When the gadolinium gallium oxide GdGa3O6 (R3) (uniaxial [0001] strain of +1.2%) is calculated with RS-DDH, the theoretical E_gap is 4.87 eV.

When AsGePb3Sb3Sr2 (Cm) is calculated with B3LYP (remark: doubtful), the theoretical E_gap is 0.51 eV.

Experiment gives CaSe (Fm-3m) a band gap of 3.85 eV (NaCl type, single crystal, 2 K, indirect, X conduction band to Gamma valence band). When rock-salt CaSe is calculated with PBEsol, the theoretical E_gap is 1.88 eV.

We ran LDA on MgCdHg2Se4 (I-42m) (remark: doubtful: the gap is so narrow that the bands may be crossed or inverted) and found that its theoretical E_gap is 0.06 eV.

We ran r2SCAN on intermetallic YCoAl2 (Cmcm) (ε = +1.5% along [100], all other strain components zero) and found that its theoretical E_gap is 0.00 eV.

When intermetallic Sr2AgMg (P4/mmm) (in the Sr2AgZn lattice) is calculated with HSE06, the theoretical E_gap is 0.00 eV.

When the magnesium mercury zinc sulfide MgHgZn2S4 (R3m) (+1.2% isotropic strain within the (0001) plane) is calculated with r2SCAN+D4, the theoretical E_gap is 1.38 eV.

When the cesium potassium gallium iodide Cs3KGaI5 (P1) is calculated with HSE06, the theoretical E_gap is 3.96 eV.

In experiments on ZrSe3 (P21/m), the optical gap is 1.1 eV (for indirect transitions, at room temperature, from a Tauc plot of absorption, on a single crystal). When the zirconium selenide ZrSe3 (P21/m) (-3% isotropic strain within the (001) plane) is calculated with HSE03+SOC, the theoretical E_gap is 0.30 eV.

When GaInSTe2 (Cc) is calculated with LDA, the theoretical E_gap is 1.14 eV.

In the lab, NaSbTe2 (alloy, Fm-3m) shows a band gap of 0.47 eV. We ran HSE06 on NaSbTe2 (P4mm) and found that its theoretical E_gap is 0.34 eV.

We ran HSE06 on Ga2Al3As5 (Cm) (at 4 GPa) and found that its theoretical E_gap is 1.98 eV.

We ran mBEEF on ZrZnAg (I4mm) and found that its theoretical E_gap is 0.00 eV.

When Mg2NSbSr (P4/mmm) is calculated with LDA, the theoretical E_gap is 0.00 eV.

When BaCoCu2O4 (P4/mmm) is calculated with HSE06 (remark: doubtful: the cells may be in different spin or electronic states, so their differences needn't come from the stated change), the theoretical E_gap is 0.00 eV.

In the lab, unstrained ZrAs (P63/mmc) shows a band gap of 0 eV (metallic, no gap). When TiP-type ZrAs (P63/mmc) (+5.4% shear strain between [11-20] and [0001]) is calculated with HSE06, the theoretical E_gap is 0.00 eV.